Simulation summary

PBE+D3(BJ) predicts that BiSbSeTe2 (R3m) has a volume per atom of 30.7 A^3/atom.
r2SCAN predicts that LaInN2 (P4/mmm) (at 12 GPa) has a volume per atom of 14.8 A^3/atom.
r2SCAN gives Ru2IrNiSi8 (P2/m) a volume per atom of 14.5 A^3/atom.
PBEsol predicts that lead hafnium oxide (I4/m) has a volume per atom of 16.6 A^3/atom. Measurements on PbHfO3 (Pbam) find a volume of 13.97 Å³/atom (diffraction).
MACE-MPA-0+D3(BJ) (machine-learned potential) gives LaHfNO2 (Pmma) (P = 12 GPa) a volume per atom of 13.1 A^3/atom.
PBE gives InGa3Al2N6 (indium gallium aluminum nitride) (Cm) (+0.75% (001) biaxial strain) a volume per atom of 12.2 A^3/atom.
SevenNet-0 (machine-learned potential) gives the Li-Ba-Bi compound LiBaBi (P-62m) (+1% uniaxial strain parallel to [0001]) a volume per atom of 35.4 A^3/atom.
r2SCAN predicts that Li2SrSnS4 (lithium strontium tin sulfide) (I-42m) (+2.4% uniaxial strain parallel to [100]) has a volume per atom of 22.6 A^3/atom. Measurements on unstrained Li2SrSnS4 (I-42m) find a volume of 21.94 Å³/atom (296 K, diffraction).
MS2 predicts that GaAlAsSb (Pmm2) has a volume per atom of 25.8 A^3/atom.
vdW-DF-cx gives MgSnO2 (magnesium tin oxide) (P3m1) a volume per atom of 15.7 A^3/atom.
LDA gives WC-type VN (P-6m2) (+2% uniaxial strain along [1-100]) a volume per atom of 8.3 A^3/atom. In the lab, unstrained VN (Fm-3m) shows a volume of 8.79 Å³/atom (diffraction).
MACE-MPA-0 (machine-learned potential) predicts that yttrium orthoniobate (P2_1) (-0.8% (100) biaxial strain) has a volume per atom of 12.4 A^3/atom. In experiments on unstrained YNbO4 (C2/c), the volume is 12.22 Å³/atom (diffraction).